Simulation summary

GW (G₀W₀@r2SCAN) gives TiSrF5 in C2/c a theoretical band gap of 4.93 eV.

HSE06 hybrid DFT gives CsCl-type AlRh (-3% biaxial strain in the (110) plane) (remark: without LO-TO splitting) a highest phonon wavenumber at q = 0 (without LO–TO splitting) of 350 cm^-1.

PET-OMAD-S (machine-learned potential) gives In2Pd2MgBa in P-3m1 a G_VRH of 18.43 GPa, a Young's modulus (Voigt–Reuss–Hill average) of 49.49 GPa, an elastic stiffness coefficient c11 of 89.42 GPa, an elastic stiffness coefficient c12 of 42.47 GPa, an elastic stiffness coefficient c13 of 40.60 GPa and an elastic stiffness coefficient c33 of 58.18 GPa.

DFT-LDA gives GaNi6Nb in P4/mmm (remark: doubtful: it includes the strain energy of another functional's geometry) an E_f of -0.36 eV atom⁻¹.

MACE-MPA-0 (machine-learned potential) gives BiCu2LaO2Se2 in P4mm an elastic stiffness coefficient c11 of 128.4 GPa, an elastic stiffness coefficient c12 of 45.13 GPa, an elastic stiffness coefficient c13 of 50.76 GPa, an elastic stiffness coefficient c33 of 86.27 GPa and an elastic stiffness coefficient c44 of -8.96 GPa.

GGA-PBEsol predicts that TiNbSi2 in Immm (on the lattice of TiVSi2) has an electrical resistivity at 300 K of 18.2 micro-ohm cm.

HSE06 hybrid DFT predicts that CdSr2O3 in Imm2 (+1.6% biaxial strain in the (001) plane) (remark: without LO-TO splitting) has a highest phonon wavenumber at q = 0 (without LO–TO splitting) of 471 cm^-1.

r2SCAN meta-GGA gives Fe2Mn in Cmcm (-2.4% biaxial strain in the (100) plane) (remark: without LO-TO splitting) a highest phonon wavenumber at q = 0 (without LO–TO splitting) of 344 cm^-1.

DFT-LDA gives Mg3Sc2Fe in P4/mmm a theoretical band gap of 0.00 eV.

GGA-PBEsol predicts that Cu2AgPS4 in Pmn2_1 (+1.6% uniaxial strain along [010]) (remark: without LO-TO splitting) has a highest phonon wavenumber at q = 0 (without LO–TO splitting) of 490 cm^-1.

DFT-LDA predicts that Pd2PtAu in P4/mmm (remark: without LO-TO splitting) has a highest phonon wavenumber at q = 0 (without LO–TO splitting) of 213 cm^-1.

DFT-LDA predicts that TaAu3SeTe3 in R3m has a V/N of 28.1 Å^3/atom.

HSE06 hybrid DFT predicts that Li2K2SeTe in P4mm (-1.2% uniaxial strain along [110]) has a V/N of 27.0 Å^3/atom.

DD-r2SCANH gives Bi6Ca4O13 in Amm2 a theoretical band gap of 3.65 eV. As measured, Bi6Ca4O13 (Amm2) has a band gap of 2.82 eV (powder, diffuse reflectance).

r2SCAN meta-GGA gives HfCaGeO5 in C2/c a one-third of the trace of the high-frequency dielectric tensor of 3.526 and a long-wavelength index of refraction (isotropic average) of 1.878.

Stillinger-Weber (force field) predicts that Zn5Se3STe in Cm has a V/N of 23.4 Å^3/atom.

HSE06 hybrid DFT gives PdMoTi in P4/nmm an elastic stiffness coefficient c33 of 238.9 GPa, an elastic stiffness coefficient c44 of 89.04 GPa, a Poisson's ratio (Hill) of 0.311, a longitudinal sound speed in the polycrystalline material of 5.756 km s⁻¹, a polycrystalline shear wave velocity of 3.013 km s⁻¹ and a Debye temperature from elastic wave velocities of 403.7 K.

r2SCAN meta-GGA predicts that AlInSe2 in R3m has a theoretical band gap of 0.00 eV.

BLYP predicts that Al4N2PSb in Pm has a theoretical band gap of 0.00 eV.

OFR2 gives PtSrAs in P-6m2 an electronic density of states near the Fermi level (within about 0.2 eV) of 0.488 states/eV per atom and a ⟨vF⟩ of 5.945 10⁵ m/s.

GGA-PBEsol gives ScIr2In in Fm-3m an electronic density of states near the Fermi level (within about 0.2 eV) of 0.194 states/eV per atom, a ⟨vF⟩ of 4.276 10⁵ m/s, an elastic stiffness coefficient c44 of 117.4 GPa, a Poisson's ratio (Hill) of 0.340, a longitudinal sound speed in the polycrystalline material of 4.570 km s⁻¹ and a polycrystalline shear wave velocity of 2.251 km s⁻¹.

TPSS predicts that Hf2GeN4 in P-3m1 has a V/N of 13.8 Å^3/atom.

HSE06 hybrid DFT gives Ga2InAs3 in Imm2 a theoretical lowest direct band-gap energy E_dir of 0.718 eV.

HSE06 hybrid DFT gives Al5N2Sb2P in Cm a theoretical band gap of 0.00 eV.

PBE0+SOC gives AgNa2RbSO in Pmn2_1 (remark: doubtful: the cell and its end members may not have kept one structure) a mixing enthalpy with respect to Pnnm RbNa2AgO2 and Pnnm RbNa2AgS2 of 19.15 meV/atom.

r2SCAN meta-GGA gives Bi2CdSrCs2 in P-4m2 a directional harmonic mean hole mass ⟨1/mh*⟩⁻¹ of 0.604 m₀.

HSE06 hybrid DFT gives V2W2CN3 in Cmmm an electronic density of states near the Fermi level (within about 0.2 eV) of 0.500 states/eV per atom.

MACE-MPA-0 (machine-learned potential) predicts that TaScO4 in C2/m has a min. optical phonon freq. at Γ (imag. as negative) of 65.07 cm^-1.

r2SCAN+D3(BJ)-ATM+SOC gives TiWSi3C5 in P3m1 (-2.4% uniaxial strain along [11-20], other dimensions held) a theoretical band gap of 0.00 eV.

r2SCAN meta-GGA gives Au5AgS2F4 in C2/m an electronic density of states near the Fermi level (within about 0.4 eV) of 0.171 states/eV per atom and a frequency of the highest optical mode at Γ in the computed cell of 324.8 cm^-1.

optB88-vdW predicts that Cu2HgSnSe2Te2 in Fmm2 has a min. optical phonon freq. at Γ (imag. as negative) of 23.59 cm^-1.

r2SCAN+rVV10 gives Sc4HfZrCo6 in I4/mmm an E_f of -0.37 eV atom⁻¹.